At the r2SCAN level, WCrP2 in Pmc21 shows a plasma frequency of 1.80 eV, a rms Fermi velocity of 1.84 ×10⁵ m/s, a resistivity times mean free path of 30.7 ×10⁻¹⁶ Ω m², a lowest plasma frequency of 1.65 eV, a highest plasma frequency of 1.91 eV and a resistivity times mean free path along best axis of 26.1 ×10⁻¹⁶ Ω m².
At the r2SCAN level, MgTa2O6 in Pbcn shows a r2SCAN gap without the coupling of 4.68 eV. Experimentally, MgTa2O6 (P42/mnm) has a band gap of 4.28 eV (absorption edge in optical transmission).
According to r2SCAN, Y2Au4ZnAl3 in P-4m2, tetragonal has a unscreened plasma energy of free electrons of 5.15 eV, a least unscreened plasma energy over polarisations of 3.96 eV, a lowest plasmon of 11.96 eV, a plasmonic quality −ε1/ε2 at 633 nm of 1.1, a sunlight absorbed by an opaque piece of 35 % and a daylight through a 10 nm film of 43 %.
At the r2SCAN level, Zr2Rh2Ga in Immm shows a colour CIELAB (L*) of 74, a colour CIELAB (a*) of 7, a colour CIELAB (b*) of 1 and a colour CIELAB (C*) of 7.